{"compound": "Ge2SbTe4", "space_group": "P-1", "method": "DFT (PBEsol)", "unit-cell parameter a [Å]": 4.039, "unit-cell parameter b [Å]": 7.069, "c-axis length [Å]": 8.256}
{"compound": "GeBi2Se4", "space_group": "#166", "system": "Mg(Bi), 1/8 substitution", "method": "r2SCAN+rVV10", "unit-cell parameter a [Å]": 4.061, "c-axis length [Å]": 38.76, "mean distance between the dopant and its 6 nearest neighbours [Å]": 2.793, "volume change per atom [%]": -2.507}
{"compound": "TiNbW4N6 (titanium niobium tungsten nitride)", "space_group": "#25", "system": "S(N) (site 1 of 4), 1/12 substitution", "method": "r2SCAN meta-GGA", "unit-cell parameter a [Å]": 2.910, "unit-cell parameter b [Å]": 8.654, "c-axis length [Å]": 5.034, "mean distance between the dopant and its 6 nearest neighbours [Å]": 2.318, "volume change per atom [%]": 3.574}
{"compound": "K3NaZn2Sn2", "space_group": "Pm", "method": "r2SCAN meta-GGA", "unit-cell parameter a [Å]": 6.483, "unit-cell parameter b [Å]": 6.087, "c-axis length [Å]": 6.971}
{"compound": "intermetallic Co6Pd", "space_group": "#166", "system": "Ni(Co) (site 1 of 3), 4.17% Ni doping", "method": "r2SCAN meta-GGA", "unit-cell parameter a [Å]": 2.540, "c-axis length [Å]": 43.18, "mean distance between the dopant and its 12 nearest neighbours [Å]": 2.504, "volume change per atom [%]": -0.307}
{"compound": "Sn4PbSTe4", "space_group": "#139", "method": "r2SCAN meta-GGA", "unit-cell parameter a [Å]": 4.455, "c-axis length [Å]": 31.48}
{"compound": "MgPo", "space_group": "#216", "lab value": "MgPo (NiAs type, P63/mmc): density 6.7 g/cm³ (calculated from lattice parameters)", "method": "HSE06 hybrid DFT", "unit-cell parameter a [Å]": 6.653, "mass density [g cm⁻³]": 5.261, "mean nearest-neighbour (NN) spacing [Å]": 2.881, "Mg–neighbour distance averaged over the 4 closest atoms [Å]": 2.881}
{"compound": "KTlCl2 (potassium thallium chloride)", "space_group": "#166", "method": "r2SCAN meta-GGA", "unit-cell parameter a [Å]": 4.484, "c-axis length [Å]": 22.23}
{"compound": "ZrVI6 (zirconium vanadium iodide)", "space_group": "#162", "method": "r2SCAN+D3(BJ)", "remark": "not the ground state", "unit-cell parameter a [Å]": 7.220, "c-axis length [Å]": 6.751}
{"compound": "Ca5P8 (calcium phosphide)", "space_group": "#12", "lab value": "a = 6.899, b = 11.883 Å (experimental cell quoted from ICSD 74854, on the paper's own axes)", "method": "r2SCAN meta-GGA", "unit-cell parameter a [Å]": 6.912, "unit-cell parameter b [Å]": 11.90, "c-axis length [Å]": 7.484}
{"compound": "ordered MnAs0.5Sb0.5", "space_group": "#187", "system": "Bi(Sb), 11.1% Bi doping", "method": "DFT (PBEsol)", "unit-cell parameter a [Å]": 3.736, "c-axis length [Å]": 5.610, "mean distance between the dopant and its 6 nearest neighbours [Å]": 2.721, "volume change per atom [%]": 0.823}
{"compound": "intermetallic La2Au7Al3", "space_group": "#10", "system": "Si(Al) (next to 2 Al and 6 Au), 1/6 substitution", "method": "r2SCAN meta-GGA", "unit-cell parameter a [Å]": 5.810, "unit-cell parameter b [Å]": 4.469, "c-axis length [Å]": 9.303, "mean distance between the dopant and its 8 nearest neighbours [Å]": 2.796, "volume change per atom [%]": -0.368}
{"compound": "La2MnIr3", "space_group": "R-3m", "system": "Pt substituting for Ir, 1 in 12", "method": "r2SCAN meta-GGA", "unit-cell parameter a [Å]": 5.651, "c-axis length [Å]": 12.48, "mean distance between the dopant and its 12 nearest neighbours [Å]": 2.986, "volume change per atom [%]": 0.355}
{"compound": "intermetallic La2Ru2Zn", "space_group": "#12", "method": "r2SCAN meta-GGA", "unit-cell parameter a [Å]": 9.435, "unit-cell parameter b [Å]": 5.987, "c-axis length [Å]": 4.231}
{"compound": "stannite-type SnCdCu2S4", "system": "As(Sn), 1/4 substitution", "method": "r2SCAN meta-GGA", "unit-cell parameter a [Å]": 5.573, "c-axis length [Å]": 10.85, "mean distance between the dopant and its 4 nearest neighbours [Å]": 2.399, "volume change per atom [%]": -0.611}
{"compound": "delafossite PdCoO2", "space_group": "R-3m", "system": "Fe substituting for Pd, 1 in 7", "method": "r2SCAN meta-GGA", "unit-cell parameter a [Å]": 2.821, "c-axis length [Å]": 17.76}
{"compound": "Si13C", "space_group": "Imm2", "method": "r2SCAN meta-GGA", "unit-cell parameter a [Å]": 3.736, "unit-cell parameter b [Å]": 26.32, "c-axis length [Å]": 5.278}
{"compound": "CdPbSTe", "space_group": "#25", "method": "r2SCAN+rVV10", "unit-cell parameter a [Å]": 4.153, "unit-cell parameter b [Å]": 7.168, "c-axis length [Å]": 7.322}
{"compound": "LiSH", "space_group": "#40", "lab value": "a = 6.157, b = 5.618, c = 5.515 Å (diffraction, on the paper's own axes); LiSH (P42/mmc): density 1.38 g/cm³", "method": "HSE06 hybrid DFT", "unit-cell parameter a [Å]": 6.135, "unit-cell parameter b [Å]": 5.584, "c-axis length [Å]": 5.517, "mass density [g cm⁻³]": 1.406, "mean nearest-neighbour (NN) spacing [Å]": 1.722, "mean nearest-neighbour distance of S [Å]": 1.339}
{"compound": "Ba2TaRuO6", "space_group": "Fm-3m", "system": "In substituting for Ta, 1 in 4", "method": "r2SCAN meta-GGA", "unit-cell parameter a [Å]": 8.140, "mean distance between the dopant and its 6 nearest neighbours [Å]": 2.126, "volume change per atom [%]": 1.204}
{"compound": "In2Te5(I)", "system": "Si(In) (site 2 of 2), 12.5% Si doping", "method": "r2SCAN+D3(BJ)", "unit-cell parameter a [Å]": 4.384, "unit-cell parameter b [Å]": 16.40, "c-axis length [Å]": 13.61, "mean distance between the dopant and its 4 nearest neighbours [Å]": 2.569, "volume change per atom [%]": -0.874}
{"compound": "rock-salt GaTe", "lab value": "GaTe (monoclinic, C2/m): density 5.44 g/cm³", "method": "r2SCAN meta-GGA", "unit-cell parameter a [Å]": 5.862, "mass density [g cm⁻³]": 6.505, "mean nearest-neighbour (NN) spacing [Å]": 2.931, "minimum nearest-neighbour distance [Å]": 2.931}
{"compound": "Ti2Nb3Ge3 (titanium niobium germanide)", "space_group": "#193", "system": "Zr(Ti), 1/8 substitution", "method": "r2SCAN meta-GGA", "unit-cell parameter a [Å]": 7.649, "c-axis length [Å]": 5.209, "mean distance between the dopant and its 8 nearest neighbours [Å]": 2.718, "volume change per atom [%]": 1.389}
{"compound": "intermetallic Ti5In6", "space_group": "#12", "system": "Nb(Ti) (site 2 of 3), 1/15 substitution", "method": "DFT (PBEsol)", "unit-cell parameter a [Å]": 8.471, "unit-cell parameter b [Å]": 13.17, "c-axis length [Å]": 4.527, "mean distance between the dopant and its 10 nearest neighbours [Å]": 2.909, "volume change per atom [%]": 0.243}
{"compound": "intermetallic FeCo2", "space_group": "#123", "method": "r2SCAN meta-GGA", "unit-cell parameter a [Å]": 2.823, "c-axis length [Å]": 8.480}
{"compound": "intermetallic Fe3Pt2Ni3", "space_group": "#99", "method": "r2SCAN meta-GGA", "unit-cell parameter a [Å]": 3.653, "c-axis length [Å]": 7.469}
{"compound": "intermetallic TiNb2Cu", "space_group": "#99", "system": "Mo(Ti), 1/8 substitution", "method": "r2SCAN meta-GGA", "unit-cell parameter a [Å]": 3.288, "c-axis length [Å]": 5.966, "mean distance between the dopant and its 14 nearest neighbours [Å]": 2.936, "volume change per atom [%]": -0.267}
{"compound": "ScTe (scandium telluride)", "space_group": "#194", "system": "S(Te) (site 2 of 2), 25% S doping", "method": "r2SCAN meta-GGA", "unit-cell parameter a [Å]": 3.978, "c-axis length [Å]": 13.80, "mean distance between the dopant and its 6 nearest neighbours [Å]": 2.745, "volume change per atom [%]": -6.984}
{"compound": "Cd3ZnSe3Te", "space_group": "R3m", "method": "HSE06 hybrid DFT", "unit-cell parameter a [Å]": 8.661, "c-axis length [Å]": 10.68}
{"compound": "cubic perovskite FeBaO3", "system": "Mn(Fe), 1/7 substitution", "method": "r2SCAN meta-GGA", "remark": "doubtful: the cells may differ in a second way, such as a distortion that only some of them made, so their differences needn't come from the stated change", "unit-cell parameter a [Å]": 3.953, "volume change per atom [%]": 1.028}
{"compound": "ordered Mg0.25Cd0.75S0.375Se0.625", "space_group": "#8", "method": "r2SCAN meta-GGA", "unit-cell parameter a [Å]": 28.51, "unit-cell parameter b [Å]": 4.245, "c-axis length [Å]": 7.352}
{"compound": "SrNi2Si2 (strontium nickel silicide)", "space_group": "#139", "method": "r2SCAN meta-GGA", "unit-cell parameter a [Å]": 4.049, "c-axis length [Å]": 10.21, "mass density [g cm⁻³]": 5.181, "mean nearest-neighbour (NN) spacing [Å]": 2.478, "minimum nearest-neighbour distance [Å]": 2.292}